Crystal; Space group; experiment; Theory; V/N [Å³ per atom]
Cs2LiWF6; Fm-3m; -; PET-MAD-S 1.6 (machine-learned potential); 15.9
YTiGe; P4/nmm; volume 20.85 Å³/atom (diffraction); optB88-vdW; 21.1